Simulation summary

- monoclinic lithium cobalt chromium fluoride (Li₂CoCrF₇) (#12): PBE+U largest spin moment on one atom 2.940 μB
- CuCrO2 (C2/m), -1% biaxial strain in the (001) plane: mBJ largest spin moment on one atom 2.708 μB [measured: unstrained CuCrO2 (R-3m): ordered moment = 2.8 μB (single crystal, for Cr, 5 K, neutron diffraction)]
- trigonal copper chromium disulfide (CuCrS₂) (#164): HSE06 largest spin moment on one atom 2.874 μB [measured: CuCrS2 (R3m): ordered moment = 2.37 μB (for Cr, by neutron diffraction)]
- monoclinic cesium cobalt nickel fluoride (Cs₃Co₂NiF₉) (#8): PBE+U largest spin moment on one atom 2.780 μB
- monoclinic strontium manganese vanadium oxide (Sr₂MnV₂O₉) (#4): r2SCAN largest spin moment on one atom 1.760 μB
- triclinic lithium chromium iron oxide (Li₃Cr₃FeO₈) (#2): PBE+U largest spin moment on one atom 4.270 μB
- triclinic silver cobalt zirconium fluoride (AgCoZr₂F₁₁) (#2): PBE+U largest spin moment on one atom 2.820 μB
- monoclinic manganese thiophosphate (MnPS₃) (#12): r2SCAN largest spin moment on one atom 4.355 μB [measured: ordered moment = 4.43 μB (monoclinic layered, antiferromagnetic, for Mn, neutron powder diffraction)]
- cupric fluoride (CuF₂), 2D sheet: r2SCAN largest spin moment on one atom 0.755 μB
- monoclinic iron silver arsenide (FeAg₇As₄) (#15): PBE largest spin moment on one atom 2.830 μB
- orthorhombic niobium molybdenum oxide (NbMoO₅) (#38), -2.25% biaxial strain in the (001) plane, other dimensions held: PBEsol (remark: doubtful) largest spin moment on one atom 0.192 μB
- orthorhombic calcium manganese vanadium oxide (Ca₂MnVO₅) (#46): r2SCAN largest spin moment on one atom 3.960 μB